Calculated properties

Within r2SCAN-L, Mg3Sc2Rh in P4/mmm is found to have a cell volume per atom of 21 Å^3/atom.
In the lab, unstrained SnS2 (P-3m1) shows a highest zone-centre phonon of 339 cm⁻¹ (single crystal, room-temperature far-infrared reflectivity). Within rVV10, 2H-SnS2 in P-3m1 (+2.25% shear strain between [0001] and [11-20]) (remark: without LO-TO splitting) is found to have a highest-frequency Γ mode without LO–TO splitting of 313 cm⁻¹.
HfAg5 in P4/mmm (+1% (001) biaxial strain) was studied in HSEsol (remark: doubtful), where its elastic strain energy equals 1.320 meV per atom.
Zr6CB5 in P4/mmm was studied in r²SCAN, where its ρab (phonon-limited, 300 K) equals 11.24 micro-ohm cm, its c-axis resistivity due to electron-phonon scattering at 300 K equals 15.43 micro-ohm cm, its EPC constant λ equals 0.463 and its electron MFP at 300 K equals 7.382 nm.
MgZn2Se3 in P31m (same cell size and shape as MgZn2S3) was studied in MN12-SX, where its theoretical minimum direct band gap equals 3.331 eV.
Within r²SCAN, In5GaP4As2 in P1 is found to have a theoretical Eg of 0.8 eV.
Within r²SCAN, MgRh2NiC in P4/mmm (-2.4% biaxial strain in the (110) plane, other dimensions held) (remark: without LO-TO splitting) is found to have a highest-frequency Γ mode without LO–TO splitting of 633 cm⁻¹.
Within PET-OMat-S (machine-learned potential), Cu2CdSnS2Te2 in Fmm2 (P = 0.5 GPa) (remark: without LO-TO splitting) is found to have a highest-frequency Γ mode without LO–TO splitting of 276 cm⁻¹.
indium bismuthide in P4/nmm (+2.4% (001) biaxial strain) was studied in rev-vdW-DF2, where its lowest optical phonon frequency at Γ (imaginary shown as negative) equals 37.11 cm⁻¹.
Within GFN1-xTB (tight binding), Sn6Si3Ge in R3m (uniaxial strain ε = +1% along [11-20]) is found to have a cell volume per atom of 29 Å^3/atom.
MgHgS2 in R3m was studied in r²SCAN, where its theoretical minimum direct band gap equals 1.129 eV.
Within PBEsol, CaHg3F8 in Pm-3m is found to have a heat of formation of -2.0 eV atom⁻¹.
SbGaSSe2 in R3m was studied in r2SCAN+D3(BJ) (remark: without LO-TO splitting), where its highest-frequency Γ mode without LO–TO splitting equals 406 cm⁻¹.
Within sX-LDA, Ag2HgGeSe2Te2 in Fmm2 (-1.5% uniaxial strain along [100]) is found to have a theoretical Eg of 0.0 eV.
Within r²SCAN, K2ThCu2S4 in C2/m (P = 4.5 GPa) is found to have a lowest optical phonon frequency at Γ (imaginary shown as negative) of 82.75 cm⁻¹.
Within r²SCAN, Ir3InAl2 in P4/mmm is found to have a D(E) averaged from about 0.2 eV below to about 0.2 eV above EF of 0.274 states/eV per atom, an intraband plasma frequency ωp (isotropic average) of 5.524 eV, an ωp (basal plane) of 5.432 eV, a Drude plasma frequency for light polarized along c of 5.704 eV, a ρ × λ (directional average) of 13.86 10⁻¹⁶ Ω m² and a resistivity–mean free path product in the basal plane of 16.43 10⁻¹⁶ Ω m².